DFT results

Q: What does r2SCAN+U+rVV10 give for triclinic TiCuF6 (space group No. 2)?
A: The volume is 12 Å³ per atom.

Q: What does DFT (r2SCAN) give for tetragonal MnCo2Sb (space group No. 123)?
A: The volume is 14 Å³ per atom.

Q: What does r2SCAN+rVV10 give for Ag3InGa2Se6 (space group I-4)?
A: The volume is 25 Å³ per atom.

Q: What does r2SCAN+rVV10 give for Cd3SeS2 (space group Fdd2)?
A: The volume is 26 Å³ per atom.

Q: What does r2SCANh give for tetragonal Sn7Be8ZrAs16 (space group No. 82)?
A: The volume is 22 Å³ per atom.

Task: estimate the BEEF-vdW result for orthorhombic Ir2Ni (space group No. 71).
Answer: volume 14 Å³ per atom

Task: estimate the r2SCAN+rVV10 result for TiSn2S4 (space group Pbam).
Answer: volume 25 Å³ per atom

Task: estimate the r2SCAN+rVV10 result for orthorhombic InCaBr3 (space group No. 63).
Answer: volume 32 Å³ per atom

Q: What does DFT (r2SCAN) give for Ne63Li (space group Fm-3m)?
A: The volume is 19 Å³ per atom.

As measured, MoIr3 (P63/mmc) has a volume of 14.29 Å³/atom (diffraction).
Q: What does DFT (r2SCAN) give for MoIr3 (space group P63/mmc)?
A: The volume is 14 Å³ per atom.

Task: estimate the r2SCAN+U+rVV10 result for triclinic MgCuP2O7 (space group No. 2).
Answer: volume 11 Å³ per atom

Task: estimate the HSEsol result for cubic Sc7Ag8Cs16SbBr48 (space group No. 225).
Answer: volume 33 Å³ per atom

Q: What does hybrid DFT (HSE06) give for orthorhombic Bi3SmO4Cl4 (space group No. 25)?
A: The volume is 20 Å³ per atom.

Task: estimate the DFT (r2SCAN) result for orthorhombic Ni4Hf3Ge4 (space group No. 71).
Answer: volume 15 Å³ per atom

Task: estimate the r2SCAN+rVV10 result for orthorhombic Tm4AsS3 (space group No. 65).
Answer: volume 21 Å³ per atom

Task: estimate the r2SCAN+rVV10 result for monoclinic Rh2Eu5 (space group No. 15).
Answer: volume 29 Å³ per atom

In experiments on La3Ni2B2N3 (I4/mmm), the volume is 14.30 Å³/atom (diffraction).
Q: What does DFT (r2SCAN) give for La3Ni2B2N3 (space group I4/mmm)?
A: The volume is 14 Å³ per atom.

Task: estimate the DFT (r2SCAN) result for orthorhombic GaFeMn (space group No. 62).
Answer: volume 13 Å³ per atom

Task: estimate the DFT (r2SCAN) result for trigonal Sc6B (space group No. 162).
Answer: volume 23 Å³ per atom

Experiment gives InN (P63mc) a volume of 15.39 Å³/atom (diffraction).
Task: estimate the DFT (r2SCAN) result for wurtzite InN (without spin polarization).
Answer: volume 16 Å³ per atom

Task: estimate the DFT (r2SCAN) result for hexagonal Sc2NS (space group No. 194).
Answer: volume 14 Å³ per atom

In experiments on Mn (I-43m), the volume is 12.20 Å³/atom (diffraction).
Task: estimate the DFT (r2SCAN) result for cubic Mn (space group No. 225) (without spin polarization).
Answer: volume 10 Å³ per atom

Task: estimate the r2SCANh result for tetragonal B16BiAs8P7 (space group No. 82).
Answer: volume 13 Å³ per atom

Task: estimate the DFT (r2SCAN) result for YZr3N4 (space group C2/m).
Answer: volume 13 Å³ per atom

Q: What does r2SCAN+rVV10 give for PdSO3 (space group P21/m)?
A: The volume is 14 Å³ per atom.

Task: estimate the DFT (r2SCAN) result for tetragonal GaTa (space group No. 123).
Answer: volume 16 Å³ per atom

Task: estimate the DFT (r2SCAN) result for Bi31FeO32Se16 (space group P4mm).
Answer: volume 19 Å³ per atom

Experimentally, Zn3La3Ge2SbO14 (C2) has a volume of 13.53 Å³/atom (diffraction).
Task: estimate the DFT (r2SCAN) result for trigonal Zn3La3Ge2SbO14 (space group No. 150).
Answer: volume 14 Å³ per atom

Q: What does DFT (r2SCAN) give for orthorhombic In4NiNd (space group No. 63)?
A: The volume is 22 Å³ per atom.

Task: estimate the DFT (r2SCAN) result for orthorhombic RhTaGe (space group No. 62).
Answer: volume 15 Å³ per atom

Q: What does DFT (r2SCAN) give for cubic Au16RuY15 (space group No. 225)?
A: The volume is 23 Å³ per atom.

Q: What does B3LYP give for Mg31TlGe16 (space group I-43m)?
A: The volume is 22 Å³ per atom.